compound, symmetry, case, method, remark, result, expt.
perovskite LaScO3, -, under uniaxial strain of +1.2% in the [010] direction, r2SCAN+D3(BJ)-ATM, -, "lowest zone-center optical phonon frequency (negative if imaginary) 92.54 cm^-1; relative permittivity ε_r (electronic contribution, averaged over directions) 4.629; mean long-wavelength refractive index 2.151", "LaScO3 (Pnma): refractive index 2.15 (film, ellipsometry at 400 nm)"
Rh5Mg, No. 65, -, r2SCAN+SOC, -, ΔE_f -0.12 eV per atom, -
Ta2MoPd, No. 225, -, PET-OMat-S (machine-learned potential), -, v_L (polycrystal) 4.437 km s⁻¹; isotropic aggregate V_S 1.911 km s⁻¹; Θ_D (elastic) 250.9 K, -
PbO2, No. 62, -, HSE, without LO-TO splitting, ω_max(Γ) 583 cm^-1, PbO2 (P42/mnm): highest zone-centre phonon 653 cm⁻¹ (Raman)
CaC2-type YC2, -, -, r²SCAN, without LO-TO splitting, ω_max(Γ) 1680 cm^-1, -
Cs2SrRuO6, No. 225, -, r²SCAN, doubtful, m_h* (harmonic average over directions) 3.780 mₑ, -
Sn2SSeTe2, No. 156, -, HISS, -, theoretical electronic band gap 0.00 eV, -
CdPbSn2S3Se, No. 6, -, GGA-PBEsol, -, lowest zone-center optical phonon frequency (negative if imaginary) 42.20 cm^-1, -
HfPt3S8, No. 164, ε_biax = +3% in the (0001) plane, rVV10, -, theoretical electronic band gap 0.28 eV, -
TaNb2W3, No. 123, -, HSE, -, ΔE_f -0.05 eV per atom, -
ZnNiSb2, P-3m1, -, GGA-PBEsol, -, Θ_D (elastic) 278.6 K, -
ordered GaP0.6As0.4, No. 8, -, GGA-PBEsol, -, m_h* (harmonic average over directions) 0.170 mₑ; Voigt–Reuss–Hill shear modulus 48.98 GPa; polycrystalline Young's modulus (Hill) 121.6 GPa; Voigt-Reuss-Hill Poisson ratio ν_VRH 0.241; calculated Vickers hardness (empirical relation) 7.396 GPa, -
LaNb2Ru3, No. 123, -, SevenNet-0 (machine-learned potential), -, lowest zone-center optical phonon frequency (negative if imaginary) 41.47 cm^-1, -
MgSbAs, No. 24, -, HSE, -, theoretical electronic band gap 1.39 eV, -
InGeSbS, No. 156, -, rev-vdW-DF2, without LO-TO splitting, ω_max(Γ) 251 cm^-1, -
CsRbH2S2, No. 6, ε_biax = +0.75% in the (100) plane, PET-OMat-S (machine-learned potential), -, ΔE vs. the undeformed cell 0.184 meV/atom; mean biaxial stress (tension positive) 0.137 GPa, -
3R-NbSe2, -, -, r2SCAN+D3(BJ)-ATM, -, volume 22.3 Å3/atom, volume 21.62 Å³/atom (diffraction)
Kr, No. 223, at 6 GPa, CHGNet 0.3.0+D3(BJ) (machine-learned potential), -, lowest zone-center optical phonon frequency (negative if imaginary) 12.70 cm^-1, -
SrCaMgTeO6, No. 8, -, GGA-PBEsol, -, "lowest zone-center optical phonon frequency (negative if imaginary) 37.38 cm^-1; relative permittivity ε_r (electronic contribution, averaged over directions) 3.794; mean long-wavelength refractive index 1.948", -
ordered Bi2Se0.5Te2.5, No. 166, under uniaxial strain of -1.6% in the [1-100] direction, rVV10, -, volume 34.9 Å3/atom, -
alpha-TiPt, -, "+4.5% [001] uniaxial strain, lateral dimensions fixed", r²SCAN, -, lowest zone-center optical phonon frequency (negative if imaginary) 63.30 cm^-1, -
Cd2YPO6, No. 148, -, GGA-PBEsol, -, m_h* (harmonic average over directions) 3.143 mₑ; Voigt–Reuss–Hill shear modulus 81.07 GPa; polycrystalline Young's modulus (Hill) 212.5 GPa; Voigt-Reuss-Hill Poisson ratio ν_VRH 0.311; v_L (polycrystal) 6.699 km s⁻¹, -
SnHg3S4, No. 215, -, rev-vdW-DF2, -, "theoretical direct gap E_g,dir 1.009 eV", -
Pt3S2O2Te2, No. 8, -, GGA-PBEsol, -, volume 16.9 Å3/atom, -
BiPO4, No. 63, at 4 GPa, r²SCAN, without LO-TO splitting, ω_max(Γ) 1073 cm^-1, BiPO4 (P21/c) at ambient pressure: highest zone-centre phonon 1076 cm⁻¹ (FTIR of powder)
ordered Sn0.75Ge0.25Se, No. 6, "-2.25% [010] uniaxial strain, lateral dimensions fixed", r2SCAN+rVV10, -, theoretical electronic band gap 0.53 eV, -
CaTeF6, No. 12, -, HSE, -, ΔE_f -2.80 eV per atom, -
GaAl2As3, No. 71, -, GFN1-xTB (tight binding), -, incompressibility 81 GPa, -
Li2BaCaSb2, No. 164, -, DFT-LDA, -, ΔE_f -1.03 eV per atom, -
YScZnNi, F-43m, -, DFT-LDA, -, N(E) within ~0.2 eV of E_F 0.618 states/eV per atom; average Fermi velocity 4.003 10⁵ m/s, -
Zr3AlCN, No. 164, -, SCAN+rVV10, -, N(E) within ~0.4 eV of E_F 0.368 states/eV per atom, -
Ca6S5Se, C2/m, "-3% uniaxial strain along [100], other dimensions held", evGW0@r2SCAN, -, theoretical electronic band gap 4.22 eV, -